First-principles data

Calculations on a neutral N interstitial in alpha-Si3N4 [P31c] (28-atom cell) with r2SCAN yield a computed max. energy gap near EF of 2.431 eV and a computed electronic gap between occupied and empty levels of 1.276 eV. In experiments on undoped Si3N4 (P31c), the optical gap is 5.6 eV (powder, diffuse reflectance edge).
With PET-OMat-S (machine-learned potential), we obtain for Ni2GaAs [Pmc21] a polycrystalline shear modulus in the Voigt-Reuss-Hill approximation of 49.98 GPa and an isotropic Young's modulus in the Voigt–Reuss–Hill (VRH) scheme of 132.3 GPa.
Calculations on beta-tin-type indium antimonide (-1% biaxial strain in the (001) plane) with SCAN yield a D(E) averaged from about 0.4 eV below to about 0.4 eV above EF of 0.388 states/eV per atom.
Calculations on Ga2AlPAs2 (100) [I-4m2] (5.9 Å thick film) with PBE+D3 yield a CBM depth below vacuum of 4.96 eV.
Calculations on a Bi substitutional on Ti in Ti2HfCN2 [Immm] (ε_biaxial = -0.8%, strain plane (100) in the ordered-cell basis, Bi doping level 25%) with LDA (VWN) yield a D(E) averaged from about 0.4 eV below to about 0.4 eV above EF of 0.336 states/eV per atom.
With PBEsol, we obtain for LiVF4 (110) [I41/a] (3.4 Å thick film) (remark: doubtful: the gap is so narrow that the bands may be crossed or inverted) a computed band gap Eg of 0.08 eV.
Calculations on a P substitutional on O in manganese dioxide [P42nm] (substitution level 1/24) with r2SCAN (remark: doubtful: it includes the strain energy of another functional's geometry) yield a substitution energy of 2.86 eV.
Calculations on a two-dimensional (2D) nanosheet of alpha-platinum dioxide [P63mc] (5-layer slab) with LDA (remark: doubtful) yield an ionization potential of 7.12 eV.
With r²SCANh, we obtain for the (11-20) surface of HgSnCO [R3m] (10.9 Å film) a CBM depth below vacuum of 4.72 eV.
With PBE, we obtain for a N substitutional on O (next to 2 Ge and 1 Si) in GeSiO4 [Cmmm] (substitution level 1/16) a substitution energy of 4.34 eV.
With PET-OMAD-S (machine-learned potential), we obtain for rock-salt indium phosphide (110) (3.9 Å thick film) a specific surface energy of 0.59 J/m^2. Experiment gives InP (F-43m) a surface energy of 0.86 J/m² (single crystal, (110) face, indentation bend fracture).
With PBE+D3(BJ), we obtain for a Sb substitutional on Se (site 5 of 8) in TaWMo2Se8 [P3m1] (substitution level 1/24) a lattice constant a of 3.293 Å, a cell parameter along the c axis of 25.81 Å, an average distance from the impurity site to the 3 nearest atoms of 2.916 Å and a relative change in mean atomic volume of 0.223 %.